Task: estimate the r²SCAN result for Na2CdO2 in Pnc2, no. 30.
Answer: volume per atom 14.3 Å3/atom

Q: What does r²SCAN give for Re2Co3Be in P63/mmc, no. 194 (spin-restricted)?
A: The volume per atom is 10.9 Å3/atom.

Task: estimate the r²SCAN result for RaCeO3 in R-3c, no. 167.
Answer: volume per atom 17.8 Å3/atom

Task: estimate the GGA-PBE result for GdZnSi in P-6m2, no. 187.
Answer: volume per atom 20.2 Å3/atom

Q: What does r²SCAN give for CaCo3C in Pm-3m, no. 221?
A: The volume per atom is 12.0 Å3/atom.

Task: estimate the GGA-PBE result for NaNi2SbO6 in R3, no. 146.
Answer: volume per atom 10.8 Å3/atom

Q: What does r2SCAN+rVV10 give for Fr4SnTe2Se in Cm?
A: The volume per atom is 50.9 Å3/atom.

Q: What does r²SCAN give for CsFeNiSb2 in Pmma, no. 51?
A: The volume per atom is 28.4 Å3/atom.

Q: What does r²SCAN give for Cs4Ag2F13 in P4/mmm, no. 123?
A: The volume per atom is 19.5 Å3/atom.

Q: What does r²SCAN give for MgAgAu in P-3m1, no. 164?
A: The volume per atom is 17.6 Å3/atom.

Q: What does r2SCAN+rVV10 give for TlPS3 in Immm?
A: The volume per atom is 24.2 Å3/atom.
In experiments on it, the volume is 24.65 Å³/atom (diffraction).

Task: estimate the r2SCAN+U+rVV10 result for K2NiVF6 in P4/mmm, no. 123.
Answer: volume per atom 13.4 Å3/atom

Task: estimate the r2SCAN+rVV10 result for MgNb2N in P63/mmc, no. 194.
Answer: volume per atom 15.4 Å3/atom

Task: estimate the r²SCAN result for BaSi2O2N2 in Cmc21, no. 36.
Answer: volume per atom 13.3 Å3/atom
When BaSi2O2N2 (Pbcn) is measured, the volume is 13.27 Å³/atom (diffraction).

Task: estimate the HSE06 result for RbNbB2O6 in Pmn21.
Answer: volume per atom 14.3 Å3/atom
Experimentally, RbNbB2O6 (Pc) has a volume of 13.71 Å³/atom (diffraction).

Q: What does r2SCAN+rVV10 give for EuCO3 in R3m?
A: The volume per atom is 12.3 Å3/atom.